Within GW (G₀W₀@PBEsol), InGa₂AlP₄ in Pm is found to have a calculated smallest direct gap of 1.937 eV. HfSnO4 in Cmmm (+4.5% shear strain between [010] and [001]) was studied in PBEsol, where its calculated smallest direct gap equals 2.278 eV. Within PBE0@PBE, K₂PbWF₁₂ in Cmmm is found to have a calculated smallest direct gap of 5.444 eV. Within GW (G₀W₀@PBE), ordered Sn₀.₅Si₀.₅O₂ in Cmmm (+4.5% shear strain between [010] and [100]) is found to have a calculated smallest direct gap of 4.163 eV. Within GW (G₀W₀@LDA), cubic BaZrO₃ in Pm3̄m (+2% biaxial strain in the (110) plane) is found to have a calculated smallest direct gap of 4.831 eV. Experimentally, unstrained BaZrO3 (cubic perovskite, Pm-3m) has a smallest direct gap of 5.3 eV (Gamma-Gamma). LaLuO₃ in P3m1 (+2% uniaxial strain along [0001], other dimensions held) was studied in PBE0@PBE, where its calculated smallest direct gap equals 6.873 eV. Experiment gives unstrained LaLuO3 (perovskite, Pnma) an optical gap of 5.6 eV. h-BN (+2.4% uniaxial strain along [11-20]) was studied in GW (G₀W₀@PBE), where its calculated smallest direct gap equals 5.002 eV. Experimentally, BN (hexagonal layered, P63/mmc) has a smallest direct gap of 6.36 eV (film, 300 K, photocurrent excitation spectroscopy). Within HSE06, FeTeS in Pmn2₁ (+6.75% shear strain between [001] and [100]) is found to have a calculated smallest direct gap of 1.398 eV. Within PBE, Cu₂AlGaO₄ in P3̄m1 is found to have a calculated smallest direct gap of 1.983 eV. Within HSE06@PBE, GaAl₃As₃Sb in Cm (+3% shear strain between [001] and [010]) is found to have a calculated smallest direct gap of 1.675 eV. Within r2SCAN, GaIn₆P₇ in R3m is found to have a calculated smallest direct gap of 0.897 eV. LaYO₃ in P3m1 was studied in PBEsol0, where its calculated smallest direct gap equals 6.689 eV. WAlCrN₃ in R32 was studied in HSE03 (remark: doubtful: the k-points may have missed a band edge, or a crossing of bands), where its calculated smallest direct gap equals 0.937 eV. Within PBEsol, Li₃SbS₄ in I4̄3m is found to have a calculated smallest direct gap of 1.673 eV. SnGe₃Se₃Te in Pm (+0.75% uniaxial strain along [010]) was studied in HSE06@PBE, where its calculated smallest direct gap equals 1.018 eV. Within optB88-vdW, TiO₂-II is found to have a calculated smallest direct gap of 2.633 eV. When TiO2 (anatase, I41/amd) is measured, the smallest direct gap is 3.5 eV. cubic BaTiO₃ (-2.4% uniaxial strain along [110]) was studied in B3LYP, where its calculated smallest direct gap equals 3.334 eV. In the lab, unstrained BaTiO3 (Pm-3m) shows a band gap of 3.41 eV (thermal gap from high-temperature equilibrium conductivity (above 600 C), conductivity minimum vs PO2). zinc-blende CdTe was studied in HSE06@PBE, where its calculated smallest direct gap equals 1.354 eV. In experiments on CdTe (F-43m), the band gap is 1.44 eV (298 K). AlBN2 in R3m (+2% biaxial strain in the (0001) plane) was studied in PBEsol, where its calculated smallest direct gap equals 3.866 eV. Within HSE06, AgAl₅S₈ in F4̄3m (at 9 GPa) is found to have a calculated smallest direct gap of 2.581 eV. Pb₂SbNbO₆ in Amm2 (+0.8% biaxial strain in the (001) plane) was studied in PBE, where its calculated smallest direct gap equals 2.035 eV. Within HSE06, TiSiC₂ in P3m1 is found to have a calculated smallest direct gap of 2.240 eV. Mg2PCl in P3m1 was studied in PBE+D3+SOC, where its calculated smallest direct gap equals 1.759 eV. Within LDA, Ga₂Al₃P₂As₃ in R3m (+3% uniaxial strain along [1-100], other dimensions held) is found to have a calculated smallest direct gap of 0.812 eV.